Computed values

Formula & Symmetry & System & lab value & Theory & Remark & Result \\
\hline
rhombohedral ScAlO$_{3}$ & R$\bar{3}$, #148 & - & - & WC & doubtful: it includes the strain energy of another functional's geometry & formation energy from the elements -3.40 eV per atom \\
trigonal Mg$_{3}$Li$_{2}$Au & P$\bar{3}$m1, #164 & +1.5% biaxial strain in (10$\bar{1}$0), no Poisson relaxation & - & RPBE & - & average DOS within approximately ±0.2 eV of the Fermi level 0.354 states/eV per atom; energy difference ΔE with respect to the unstrained lattice 2.915 meV per atom; mean in-plane stress (negative in compression) 1.485 GPa \\
cubic AuMn & Pm$\bar{3}$m, #221 & - & a = 3.255 Å (β, CsCl type) & PBEsol & not the ground state & ρ$_{calc}$ 13.31 g/cm³; ⟨d$_{NN}$⟩ 2.733 Å; a-axis length 3.155 Å; mean bond length between the Mn site and its 8 nearest neighbours 2.733 Å \\
orthorhombic Tm$_{2}$HfV$_{2}$Sb$_{6}$ & Pmmn, #59 & - & - & PBE & - & formation energy from the elements -0.48 eV per atom \\
tetragonal Cd$_{2}$ZnTe$_{3}$ & I$\bar{4}$m2, #119 & -1% [001] uniaxial strain & - & PBEsol & - & V/N 32.0 Å3/atom \\
spinel CdCr$_{2}$S$_{4}$ & Fd$\bar{3}$m, #227 & alternating spin-up and spin-down (001) planes & - & PBEsol+U & doubtful: it includes the strain energy of another functional's geometry & total energy with respect to the ferromagnetically initialized calculation 61.08 meV per Cr atom \\
orthorhombic PbSi$_{3}$C$_{2}$Ge$_{2}$ & Amm2, #38 & - & - & PBEsol & - & formation energy from the elements 0.48 eV per atom \\
tetragonal TiWPtCu & P4mm, #99 & - & - & RPBE & - & average DOS within approximately ±0.2 eV of the Fermi level 1.128 states/eV per atom; average v$_{F}$ 1.885 10⁵ m/s \\
orthorhombic RbFe$_{2}$Se$_{3}$ & Cmcm, #63 & lattice parameters set to CsFe$_{2}$Se$_{3}$ values & - & r2SCAN & - & net magnetic moment μ 1.14 μB/atom \\
Ge2STe & Cm & - & - & GLLB-SC & - & theoretical E$_{gap}$ 0.85 eV \\
rhombohedral IrCo & R$\bar{3}$m, #166 & +0.8% [11$\bar{2}$0] uniaxial strain & - & LDA & not the ground state & theoretical E$_{gap}$ 0.00 eV \\
VAl2 & I4/mmm & - & - & PBEsol & not the ground state & V/N 14.5 Å3/atom \\
trigonal SnGe$_{3}$ & P3m1, #156 & -0.8% (0001) biaxial strain & - & PET-OMat-S (machine-learned potential) & - & energy difference ΔE with respect to the unstrained lattice 1.249 meV per atom; mean in-plane stress (negative in compression) -0.941 GPa \\
Mg4MnO5 & R-3m & +1.6% uniaxial strain along [0001], other dimensions held & - & PBEsol+U & - & largest local magnetic moment (spin contribution) 4.653 Bohr magnetons \\
trigonal ZrTiVN$_{3}$ & P3m1, #156 & +1.6% [1$\bar{1}$00] uniaxial strain & - & r2SCAN & - & a-axis length 3.103 Å; lattice constant c 7.379 Å; ρ$_{calc}$ 6.324 g/cm³; ⟨d$_{NN}$⟩ 2.136 Å; distance from nitrogen to the closest atom in its first coordination shell 2.107 Å; largest N–ligand distance in the first coordination shell 2.263 Å \\
monoclinic Sc$_{3}$Y$_{2}$N$_{5}$ & C2/m, #12 & - & - & MACE-MPA-0 (machine-learned potential) & - & min. optical phonon freq. at Γ (imag. as negative) 149.9 cm⁻¹ \\
orthorhombic Fe$_{2}$IrNi$_{3}$B$_{6}$ & Amm2, #38 & - & - & LDA & - & average DOS within approximately ±0.4 eV of the Fermi level 0.491 states/eV per atom; degree of spin polarisation around E$_{F}$ -12.13 %; largest local magnetic moment (spin contribution) 0.965 Bohr magnetons \\
trigonal Ti$_{4}$S$_{5}$Se$_{3}$ & P3m1, #156 & P3m1 configuration, 25% heteroatomic pairs & - & PBE+D3(BJ) & - & formation energy from the elements -1.17 eV per atom \\
Y2ScGaN4 & R-3m & on the lattice of Y2ScInN4 & - & PBE & without LO-TO splitting & highest phonon wavenumber at q = 0 (without LO–TO splitting) 547 cm⁻¹ \\
BiSbSe$_{3}$ & - & atomically thin sheet, isotropic in-plane strain of +4.8% & - & PBE & - & energy difference ΔE with respect to the unstrained lattice 32.47 meV per atom; mean in-plane 2D stress (positive = tensile) 3.380 N/m \\
cubic Ti$_{5}$SiN$_{8}$ & F$\bar{4}$3m, #216 & +1% (001) biaxial strain & - & mBJ & - & hole effective mass (harmonic mean over directions) 0.813 m_0 \\
2H-WSSe & P63mc & +5.4% shear strain between [0001] and [11-20] & WSSe (alloy, P63/mmc): optical gap 1.77 eV (1 layer, micro-photoluminescence peak) & LDA & - & theoretical direct gap E$_{g}$,dir 1.771 eV \\
cubic TiTe$_{2}$ & Pa$\bar{3}$, #205 & lattice parameters set to HfTe$_{2}$ values & - & PBEsol & - & average DOS within approximately ±0.4 eV of the Fermi level 1.378 states/eV per atom; degree of spin polarisation around E$_{F}$ 23.07 %; largest local magnetic moment (spin contribution) 0.289 Bohr magnetons \\
trigonal TiPdTe$_{4}$ & P$\bar{3}$m1, #164 & lattice parameters set to HfPdTe$_{4}$ values & - & r²SCAN+rVV10 & - & average DOS within approximately ±0.2 eV of the Fermi level 0.449 states/eV per atom \\
monoclinic AgInCuSn & Pm, #6 & under 1.5 GPa pressure & - & PBE & - & V/N 20.5 Å3/atom \\
MnNiF4 & Cmmm & -2.4% uniaxial strain along [100], other dimensions held & - & PBE+U & - & net magnetic moment μ 0.50 μB/atom \\
SnSi5C6 & Cm & +1.5% uniaxial strain along [001], other dimensions held & - & GFN1-xTB (tight binding) & - & average electron effective mass 0.73 m_0 \\
rhombohedral Pb$_{6}$SnS$_{7}$ & R$\bar{3}$, #148 & [11$\bar{2}$0] axis strained by -3%, remaining dimensions unchanged & - & PBEsol & - & ⟨d$_{NN}$⟩ 2.871 Å; distance from sulfur to the closest atom in its first coordination shell 2.834 Å; largest S–ligand distance in the first coordination shell 2.968 Å \\
tetragonal Pt$_{3}$Fe$_{2}$Ni$_{5}$ & P4/mmm, #123 & lattice parameters set to Mn$_{3}$Fe$_{2}$Ni$_{5}$ values & - & WC & - & net magnetic moment μ 0.87 μB/atom \\
tetragonal Al$_{3}$P$_{2}$As & I$\bar{4}$m2, #119 & - & - & MACE-MPA-0 (machine-learned potential) & - & Voigt–Reuss–Hill shear modulus 42.04 GPa; Young's modulus (Voigt–Reuss–Hill average) 109.7 GPa; elastic tensor component C$_{11}$ 159.2 GPa; elastic tensor component C$_{12}$ 44.91 GPa; elastic tensor component C$_{13}$ 76.21 GPa; elastic tensor component C$_{33}$ 127.4 GPa \\
rhombohedral CoNi$_{3}$Sn$_{4}$ & R3, #146 & - & - & PBE & - & average DOS within approximately ±0.2 eV of the Fermi level 0.608 states/eV per atom; Voigt–Reuss–Hill shear modulus 6.45 GPa; Young's modulus (Voigt–Reuss–Hill average) 18.94 GPa; elastic tensor component C$_{11}$ 113.2 GPa; elastic tensor component C$_{12}$ 100.2 GPa; elastic tensor component C$_{13}$ 96.82 GPa \\
cubic Zr$_{3}$Co$_{6}$Ga$_{2}$ & Im$\bar{3}$m, #229 & - & - & PBE & - & largest local magnetic moment (spin contribution) 0.000 Bohr magnetons \\